DFT results

* gamma-nickel: revPBE C12 149.9 GPa, C44 127.0 GPa, largest atomic spin magnetic moment 0.715 μB, ν$_{VRH}$ 0.289, polycrystalline longitudinal elastic wave velocity v$_l$ 5.952 km/s, S-wave velocity of the polycrystalline material 3.241 km/s; vs experimental value: C12 = 152 GPa (fcc, single crystal), C44 = 118.5 GPa (298 K), ordered moment = 0.62 μB (for Ni, neutron scattering), Poisson's ratio = 0.31 (polycrystal, 295 K), longitudinal speed of sound = 5630 m/s (from measured elastic properties), transverse speed of sound = 3 km/s (approximate)